Computed values

compound	symmetry	system	method	remark	result	experiment
SrGdF$_{5}$ (strontium gadolinium fluoride)	P4/mmm	-	SevenNet-0+D3(BJ) (machine-learned potential)	without LO-TO splitting	ω$_{max}$(Γ) 416 1/cm	-
C$_{4}$H$_{5}$NO$_{3}$	P2$_{1}$2$_{1}$2$_{1}$	pressure: 1 GPa	r2SCAN+rVV10	-	volume 8 Å3/atom	C4H5NO3 (P212121) at ambient pressure: volume = 9.41 Å³/atom (133 K, diffraction)
InB4PSb4	I-4	-	hybrid DFT (HSE06)	-	density 5.965 g/cm3; nearest-neighbor distance averaged over all atoms 2.192 Å; cell parameter a 8.397 Å; c lattice constant 5.338 Å; mean distance between the boron site and the 4 closest atoms 2.242 Å	-
Ti$_{3}$Co$_{2}$NiSi$_{3}$ (titanium cobalt nickel silicide)	Cm	(001)-plane biaxial strain: +1.5%, cell clamped out of plane	DFT (r2SCAN)	-	computed bandgap 0.0 eV	-
MgZrTe2	P63/mmc	-	DFT (PBEsol)	-	incompressibility 70 GPa	-
ZnB₂C₈N₈	P3̄m1, #164	-	rev-vdW-DF2	-	incompressibility 21 GPa	-
Sn$_{4}$HfS$_{4}$Se$_{6}$	P3m1	-	optPBE-vdW	-	computed bandgap 0.5 eV	-
Ca$_{2}$Cu$_{3}$AlGe$_{4}$ (calcium copper aluminum germanide)	P-4m2	-	PET-OMat-S (machine-learned potential)	-	volume 18 Å3/atom	-
Ca$_{6}$Zn$_{2}$N (calcium zinc nitride)	Fm-3m	-	AM05	-	computed bandgap 0.0 eV	-
intermetallic Ta$_{3}$VIr$_{2}$	Fmm2	fixed Ta$_{3}$VCo$_{2}$ cell	hybrid DFT (HSE06)	-	electronic density of states near the Fermi level (within about 0.2 eV) 0.424 states/eV per atom	-
Ga$_{6}$AsP$_{5}$	C222	uniaxial [010] strain of +1.6%	hybrid DFT (HSE06)	-	computed bandgap 2.1 eV	-
Cd$_{3}$SbBr$_{3}$	Pm-3m	under biaxial strain of -3.6% in the (111) plane	HSE12s	-	computed bandgap 0.0 eV	-